{"compound": "Ba2Al2O5", "space_group": "P4/mmm", "system": "at p = 20 GPa", "method": "HSE", "average electron effective mass [m_0]": 0.64}
{"compound": "SrCaCd4Al4N8", "space_group": "P1", "method": "GGA-PBEsol", "density [g cm⁻³]": 5.479, "average nearest-neighbor distance ⟨dNN⟩ [Å]": 2.033, "lattice parameter along the a axis [Å]": 6.245, "b lattice parameter [Å]": 6.263, "c [Å]": 6.649, "average nearest-neighbor distance at the 4-coordinate Cd site [Å]": 2.298}
{"compound": "Cd2CuC10N4O8H14Cl4", "space_group": "P-1", "method": "r²SCAN", "isotropic shear modulus μ (Hill approximation) [GPa]": 7.42, "E_Hill [GPa]": 19.61, "maximum site-projected spin moment [Bohr magnetons]": 0.690, "Poisson's ratio (Hill)": 0.322, "polycrystalline P-wave velocity [km s⁻¹]": 3.491, "shear sound speed (polycrystalline) [km s⁻¹]": 1.788}
{"compound": "RhCo3Ni", "space_group": "Imm2", "method": "r²SCAN", "magnetization M [μ_B/atom]": 0.00}
{"compound": "BaNbF6", "space_group": "Fm-3m", "method": "r²SCAN", "remark": "doubtful: the average over energy may be far from the value at the Fermi level itself, and can even change the other way", "electronic DOS in a window of about ±0.2 eV centered on the Fermi energy [states/eV per atom]": 1.842}
{"compound": "monoclinic benzene (C6H6)", "space_group": "P2_1/c", "method": "rev-vdW-DF2", "remark": "doubtful", "harmonic mean of the directional hole effective masses [m_0]": 3.873}
{"compound": "Bi2O2Se", "space_group": "I4/mmm", "system": "-0.75% axial strain in the [100] direction", "method": "DFT-LDA", "calculated lowest direct bandgap [eV]": 1.344}
{"compound": "Cd2GeSiAs4", "space_group": "I-42m", "method": "PET-MAD-S 1.6 (machine-learned potential)", "single-crystal elastic constant C44 [GPa]": 40.81, "Poisson's ratio (Hill)": 0.295, "polycrystalline P-wave velocity [km s⁻¹]": 4.382, "shear sound speed (polycrystalline) [km s⁻¹]": 2.361, "θD^el [K]": 269.2}
{"compound": "TlAlPAs", "space_group": "Pmm2", "method": "GGA-PBEsol", "E_form [eV/atom]": -0.11}
{"compound": "La3TaS7", "space_group": "Cmcm", "system": "biaxially strained by +1% in the (001) plane", "method": "r²SCAN", "V/N [Å³ per atom]": 24.7}
{"compound": "B1 RbF", "system": "ε = +2% along [110], all other strain components zero", "method": "HSEsol", "calculated E_gap [eV]": 7.50, "experiment": "unstrained RbF (Fm-3m): band gap 10.4 eV"}
{"compound": "MnCr4Ir4", "space_group": "Imm2", "method": "r²SCAN", "remark": "not the ground state; doubtful", "magnetization M [μ_B/atom]": 0.80}
{"compound": "Mg3Hg2Se5", "space_group": "I-4m2", "method": "PET-MAD-S 1.6 (machine-learned potential)", "single-crystal elastic constant C44 [GPa]": 24.23, "Poisson's ratio (Hill)": 0.346, "polycrystalline P-wave velocity [km s⁻¹]": 3.626, "shear sound speed (polycrystalline) [km s⁻¹]": 1.757, "θD^el [K]": 194.3}
{"compound": "YGe3O6H3", "space_group": "R3m", "system": "same cell size and shape as ScGe3O6H3", "method": "vdW-DF-cx", "calculated E_gap [eV]": 2.01}
{"compound": "Sr2Pt4Si3", "space_group": "I-4m2", "method": "GGA-PBEsol", "refractive index at a wavelength of 193 nm": 1.518, "k (193 nm)": 1.543}
{"compound": "Hf3Ga2", "space_group": "P4/mbm", "system": "same cell size and shape as Hf3Si2", "method": "MS-B86bl", "electronic DOS in a window of about ±0.2 eV centered on the Fermi energy [states/eV per atom]": 1.007}
{"compound": "RbRuO3", "space_group": "R-3m", "method": "r²SCAN", "V/N [Å³ per atom]": 15.3}
{"compound": "CuCd2ScTe4", "space_group": "I-42m", "method": "r²SCAN", "E_form [eV/atom]": -0.66}
{"compound": "CrPdAu6", "space_group": "C2/m", "method": "SevenNet-l3i5 (machine-learned potential)", "isotropic shear modulus μ (Hill approximation) [GPa]": 20.46, "E_Hill [GPa]": 58.52, "Poisson's ratio (Hill)": 0.430, "polycrystalline P-wave velocity [km s⁻¹]": 3.219, "shear sound speed (polycrystalline) [km s⁻¹]": 1.129, "θD^el [K]": 147.6}
{"compound": "YOI", "space_group": "P4/nmm", "method": "rev-vdW-DF2", "density [g cm⁻³]": 5.454, "average nearest-neighbor distance ⟨dNN⟩ [Å]": 2.615, "lattice parameter along the a axis [Å]": 3.922, "c [Å]": 9.176, "average nearest-neighbor distance at the 4-coordinate Y site [Å]": 2.244, "experiment": "a = 3.93 Å"}
{"compound": "BaSnCl4", "space_group": "P4/mmm", "method": "GGA-PBEsol", "average electron effective mass [m_0]": 0.44}
{"compound": "NbTaIr6", "space_group": "P-6m2", "method": "r²SCAN", "V/N [Å³ per atom]": 14.9}
{"compound": "Ca2Ni6SnC", "space_group": "R-3m", "system": "-2.4% biaxial strain in the (0001) plane", "method": "GGA-PBEsol", "V/N [Å³ per atom]": 14.3}
{"compound": "ReNCl", "space_group": "P4/nmm", "method": "PBEsol+SOC", "remark": "doubtful", "magnetization M [μ_B/atom]": 0.02}